Computed values

We ran HSE on orthorhombic C1 N4 Si2 (Aea2) and found that its E_f is -0.69 eV/atom.
When the (301) surface of In8Bi (I4/mmm) is calculated with r²SCAN (remark: on (301), next to In), the DFT-r2SCAN reaction barrier for CO₂ dissociation starting from the free molecule and clean surface is 1.21 eV and the r²SCAN transition state energy for dissociative chemisorption of CO₂ is 1.21 eV.
We ran HSE on orthorhombic F7 Ga1 O1 Zn3 (Imm2) and found that its E_f is -2.42 eV/atom.
We ran r²SCAN on a neutral silver vacancy defect in tetragonal Ag1 Hg1 Mg1 S4 Tl1 (I4̄) and found that its ΔM_tot per vacancy is 0.00 μ_B.
When hexagonal Co1 Ni2(0001) surface (P6₃/mmc) (slab: large) is calculated with the study of adsorption in BEEF-vdW (on RPBE's structures), the BEEF-vdW ensemble uncertainty in the O adsorption energy is 0.19 eV.
We ran an estimate of Ce³⁺'s light (PBEsol ΔSCF and a learned potential's force constants, scaled to measurement) on orthorhombic lanthanum sulfoiodide (LaSI) (Pbca) and found that its estimated Ce³⁺ 5d–4f photoluminescence (PL) energy is 3.06 eV.
We ran HSE on monoclinic zinc tin diphosphide (ZnSnP₂) (Cm) and found that its computed minimum vertical gap between the valence and conduction bands is 1.37 eV. Measurements on ZnSnP2 (I-42d) find a band gap of 1.66 eV.
When ScAlO3 perovskite (Pnma) is calculated with r2SCAN+rVV10, the computed energy band gap is 5.19 eV.
We ran r²SCAN on cubic Cu3 Hg1 Se4 (P4̄3m) and found that its bulk modulus B_0 is 69 GPa.
When rhombohedral F12 Hg1 Na2 Sn2(101̄1) surface (R3̄) is calculated with r2SCAN+rVV10, the surface energy per unit area is 0.50 J m-2.
When rhombohedral tricalcium tungstate (Ca₃WO₆) (R3) (gap: HSE06, wavelength: 589, thickness: 500) is calculated with r2SCAN with independent particles and HSE06's gap, the variation of the optical absorption onset with polarisation is 0.01 eV, the optical absorption coefficient α at 589 nm is 0.00 per μm, the theoretical maximum solar cell efficiency for a film 500 nm thick is 0.0 %, the independent-particle electronic dielectric constant is 3.87 and the Abbe's number is 29.8.
When iron substituting for cobalt in tetragonal Co2 Sb2 Sc1 Ta1 (I4̄2d) is calculated with r2SCAN, against HSE06's band edges, the E_A − E_V is 0.65 eV, the deepest defect transition level, from the nearer of the VBM and CBM is 0.65 eV, the acceptor-related photoluminescence band maximum ħω_max is 0.75 eV and the defect capture barrier E_b (classical) is 0.98 eV.
When rhombohedral O6 Sr4 Tc1 (R3̄c) is calculated with HSE, the computed minimum vertical gap between the valence and conduction bands is 3.14 eV and the computed band gap in the presence of spin-orbit coupling is 3.11 eV.
We ran r2SCAN, against HSE06's band edges on F on O's site in GaAl(BO3)2 (R-3) and found that its E_C − E_D is 1.19 eV, its E_A − E_V is 5.87 eV and its deepest-level depth for F is 1.19 eV.
When La7YZr6N14 (R-3) is calculated with r²SCAN, the shear modulus G is 113 GPa and the E is 282 GPa.
When tetragonal Ba1 Cd1 La2 Se5 (I4/mcm) is calculated with HSE, the computed minimum vertical gap between the valence and conduction bands is 1.40 eV and the computed band gap in the presence of spin-orbit coupling is 1.40 eV.
We ran r2SCANh on monoclinic Ag16 Al16 Ge1 S24 Te7 (P2) and found that its total magnetic moment per atom is 0.00 μB/atom.
When LiIn2Al2As3Se2 (I-4m2) is calculated with HSE06 with spin-orbit coupling, the offset of the lowest direct bandgap above the fundamental bandgap (HSE06 hybrid functional with spin–orbit interaction) is 0.00 eV and the SOC-induced band gap narrowing (HSE06) is 0.10 eV.
We ran r2SCAN+rVV10 on orthorhombic Br2 C12 Pr1 (Cmme) and found that its E_f is -0.37 eV/atom.
We ran HSE on orthorhombic Ga1 Mn1 O3 (Ibca) and found that its computed energy band gap is 3.23 eV.
We ran r²SCAN on monoclinic La1 O6 Ta2 (C2/m) and found that its mass density is 7.74 g/cm3, its energy relative to the most stable decomposition products is 87 meV per atom, its cohesive energy is 7.34 eV/atom and its N(E_F) is 0.06 per eV per atom.
We ran r²SCAN on tetragonal Co1 Si1 Y1 (P4/nmm) and found that its mass density is 5.55 g/cm3, its energy relative to the most stable decomposition products is -37 meV per atom, its cohesive energy is 5.22 eV/atom and its N(E_F) is 0.45 per eV per atom.
When monoclinic copper indium selenide (CuInSe₂) (P2/m) is calculated with r2SCAN+rVV10, the computed minimum vertical gap between the valence and conduction bands is 0.29 eV. Experimentally, CuInSe2 (I-42d) has a band gap of 1.0 eV.
When monoclinic Bi2 Cs2 O12 Rb1 Ta3 (P2₁/m) is calculated with r2SCAN+rVV10, the shear modulus G is 20 GPa and the E is 51 GPa.